DFT results

Formula  Space group  Case  Theory  Result  measured
AlCrS$_3$  P3m1, no. 156  -  r2SCAN+rVV10  formation energy per atom -1.13 eV per atom  -
Ta3V2B12  P6/mmm  (0001) surface  r2SCAN  surface formation energy 1.50 J/m²  -
NaBiNiTeO$_6$  Pc, no. 7  -  HSE06  net magnetization 0.00 μB per atom  -
TiSnVO$_6$  P4$_2$nm, no. 102  -  r2SCAN+U  atomic volume 10.8 A^3/atom  -
Y$_4$PI$_5$  C2/m, no. 12  -  r2SCAN+rVV10  formation energy per atom -1.55 eV per atom  -
HfTaN$_3$  Ibca, no. 73  -  r2SCAN  K$_0$ 265 GPa  -
RbLaThTiO$_6$  P4/nmm, no. 129  -  r2SCAN  mass density 6.55 g/cm³; decomposition energy ΔE$_d$ (compound minus competing phases) 31 meV/atom; crystal binding energy relative to isolated atoms 6.73 eV per atom  -
LiSi2P3  Cmc21  -  G₀W₀@r2SCAN, before the exciton  calculated G0W0 band gap without excitonic effects 2.40 eV  -
Be$_4$MoN$_4$  P6$_3$mc, no. 186  -  HSE06  calculated electronic band gap 2.16 eV  -
Ce$_{15}$BiO$_{32}$  Im-3m, no. 229  -  r2SCAN  atomic volume 13.4 A^3/atom  -
HgAl$_2$S$_4$  P-42c, no. 112  -  an optimally tuned hybrid with spin-orbit coupling  calculated electronic band gap 3.71 eV  -
ZrTiSi  P4/nmm, no. 129  -  r2SCAN  formation energy per atom -0.83 eV per atom  -
CaPbMgTe$_3$  P3m1, no. 156  H interstitial  r2SCAN+rVV10, against HSE06's band edges  donor energy level below the bottom of the conduction band 1.03 eV; acceptor level position above E$_v$ 0.56 eV; depth of the defect's deepest level from the nearer band edge 0.56 eV; formation energy of interstitial H⁺ with the Fermi level at the valence band maximum 1.40 eV  -
RbInTe$_2$  C2/c, no. 15  -  r2SCAN+rVV10  mass density 4.65 g/cm³; decomposition energy ΔE$_d$ (compound minus competing phases) 28 meV/atom; crystal binding energy relative to isolated atoms 2.99 eV per atom  -
MnTi$_2$O$_6$  P4$_2$/mnm, no. 136  -  r2SCAN+U  calculated E$_g$^dir 1.28 eV  -
CsPt$_5$PbTe$_2$  Cmmm, no. 65  -  r2SCAN  surface energy of the most stable facet and termination 0.24 J/m²; work function of the most stable termination of the lowest-energy surface 0.92 eV  -
K6Ir2O9  Pmmn  -  r2SCANh  calculated electronic band gap 1.54 eV  -
BaSrMg2Ta2N6  P21/m  -  r2SCAN  net magnetization 0.00 μB per atom  -
lithium zirconate  Cmmm, no. 65  -  r2SCAN  rigidity modulus 47 GPa; Young's modulus 127 GPa  -
manganese metasilicate  C2/c, no. 15  -  HSE06  atomic volume 11.8 A^3/atom  MnSiO3 (P-1): volume 11.50 Å³/atom (diffraction)
LiAlSi$_2$C$_3$  P6$_3$/mmc, no. 194  -  r2SCAN  hydrogenic donor binding energy 16.6 meV; hydrogenic donor radius 22.1 Å; total (electronic + ionic) dielectric constant ε$_0$ for screening of a point charge 19.3  -
CrGeSbO$_6$  P4$_2$nm, no. 102  -  r2SCAN+U  mass density 6.15 g/cm³; decomposition energy ΔE$_d$ (compound minus competing phases) -1 meV/atom  -
Cs$_2$BeTi$_3$O$_8$  Pc, no. 7  -  r2SCAN  mass density 3.56 g/cm³; crystal binding energy relative to isolated atoms 5.96 eV per atom  -
SrNi$_2$Al$_3$(310) surface  Cmcm, no. 63  no spin  r2SCAN  surface formation energy 1.33 J/m²  -